Calculated properties

compound	space group	functional	remark	result	lab value
RbAg2SbS4	#154	vdW-DF-cx	-	formation energy from the elements -0.38 eV/atom	-
potassium triniobate (KNb3O8)	#63	RPBE	-	NAC-corrected ω_max at Γ 950 cm^-1	-
RbCu2VS4	#40	r2SCAN	-	formation energy from the elements -0.98 eV/atom	-
hexagonal rhenium diboride	#194	vdW-DF-cx	-	K_0 347 GPa	bulk modulus = 317 GPa (polycrystal, 300 K, resonant ultrasound spectroscopy)
AlB2-type HfB2	P6/mmm	vdW-DF2	-	formation energy from the elements -0.80 eV/atom	formation enthalpy = -80 kcal/mol (298 K)
aragonite calcium carbonate	-	PBE0	-	theoretical E_gap 7.04 eV	-
AuCu3-type uranium trialuminide	-	BLYP	in its own antiferromagnetic order	net spin moment 0.00 Bohr magnetons per atom	-
PtPb	#194	PET-OMATPES (a learned potential that was trained on r2SCAN), at its own relaxed structure and not DFT's	-	volume per atom 22.4 Å^3/atom	volume = 21.49 Å³/atom (diffraction)
cubic Laves phase SmRh2	-	HSEsol	4f moments left out	net spin moment 0.00 Bohr magnetons per atom	saturation moment per atom = 0.11 μB (polycrystal, 2 K, vibrating sample magnetometry at 5 T)
chalcopyrite silver gallium selenide	-	r2SCANh	-	volume per atom 24.8 Å^3/atom	volume = 24.26 Å³/atom (diffraction)
tetragonal cadmium phosphide	-	HSE06+D3	-	volume per atom 22.8 Å^3/atom	Cd3P2 (Pn-3m): volume = 22.25 Å³/atom (diffraction)
Ba3NiSb2O9	P63mc	r2SCAN+D3, with PBEsol+U's ε∞	-	low-frequency dielectric constant 17.8	Ba3NiSb2O9 (P63/mmc): static permittivity = 14 (ceramic, at 7.8 GHz)
RbAuCl4	C2/c	BLYP	-	volume per atom 35.8 Å^3/atom	volume = 29.33 Å³/atom (diffraction)
stephanite (Ag5SbS4)	-	r2SCAN	-	theoretical E_gap 1.01 eV	band gap = 1.6 eV (stephanite)
NaCl-type rubidium iodide	-	HSE06, corrected for spin-orbit coupling	-	formation energy from the elements -1.64 eV/atom	formation enthalpy = -328 kJ/mol (298 K)
PbO	P4/nmm	revPBE	it relaxed far from the starting structure	formation energy from the elements -1.02 eV/atom	formation enthalpy = -219 kJ/mol, or -1.135 eV/atom (litharge, 298 K)